{"compound": "K2PdO2", "space_group": "Immm", "method": "BEEF-vdW", "volume [Å³/atom]": 17.4}
{"compound": "SnW3V2", "space_group": "Cmmm", "method": "DFT (PBEsol)", "volume [Å³/atom]": 15.4}
{"compound": "Cd5TiSc4", "space_group": "P4/mmm", "system": "+0.5% biaxial strain parallel to (110)", "method": "PET-OMat-S (machine-learned potential)", "volume [Å³/atom]": 21.7}
{"compound": "Ga8N4As3Sb", "space_group": "P3m1", "method": "r2SCAN+D3(BJ)", "density of states within about 0.4 eV of the Fermi level [states/eV per atom]": 0.139}
{"compound": "AlB2-type MnB2", "system": "under +3.38% shear between [1-100] and [0001]", "method": "SCAN", "magnetic moment [μB/atom]": 0.00, "experiment": "unstrained MnB2 (AlB2 type, P6/mmm): saturation moment per atom = 0.0833 μB (bulk magnetic measurements)"}
{"compound": "ZnTe", "space_group": "P6_3mc", "system": "input structure: variant 2 in space group P63mc", "method": "DFT (PBEsol)", "volume [Å³/atom]": 27.9, "experiment": "ZnTe (F-43m): volume = 28.22 Å³/atom (diffraction)"}
{"compound": "La2SrTe2F4", "space_group": "I4/mmm", "method": "DFT (r2SCAN)", "formation energy [eV/atom]": -3.44}
{"compound": "YCs3F6", "space_group": "Fm-3m", "method": "DFT (PBEsol)", "volume [Å³/atom]": 24.0, "experiment": "YCs3F6 (I4/mmm): volume = 23.21 Å³/atom (diffraction)"}
{"compound": "Zn4HgSeTe4", "space_group": "P1", "system": "+2.4% biaxial strain in the (001) plane", "method": "DFT (PBEsol)", "volume [Å³/atom]": 28.6}
{"compound": "CdSe", "space_group": "P6_3/mmc", "method": "DFT (PBEsol)", "volume [Å³/atom]": 22.7, "experiment": "CdSe (P63mc): volume = 28.05 Å³/atom (diffraction)"}
{"compound": "SnLi2GeS4", "space_group": "Cm", "method": "PET-OMat-S (machine-learned potential)", "formation energy [eV/atom]": -0.79}
{"compound": "Al2Ti6O", "space_group": "P-3m1", "method": "vdW-DF-cx", "formation energy [eV/atom]": -0.92}
{"compound": "BiAlZn2O6", "space_group": "R3", "method": "DFT (PBEsol)", "formation energy [eV/atom]": -1.66}
{"compound": "BaSrMg4O6", "space_group": "C2/m", "method": "evGW0@PBEsol", "calculated smallest direct gap [eV]": 4.569}
{"compound": "ZnInAgSiTe4", "space_group": "I-4", "method": "PET-MAD-S 1.6 (machine-learned potential)", "remark": "without LO-TO splitting", "highest zone-center phonon [cm-1]": 217}
{"compound": "GaCo2Ir2Mn2Si", "space_group": "P-4m2", "system": "+0.75% biaxial strain parallel to (001)", "method": "hybrid DFT (HSE06)", "density of states within about 0.2 eV of the Fermi level [states/eV per atom]": 0.298, "spin polarisation near the Fermi level [%]": -8.87, "largest spin moment on one atom [μB]": 3.901, "energy relative to the unstrained cell [meV/atom]": 1.064, "mean in-plane stress, positive in tension [GPa]": 1.752}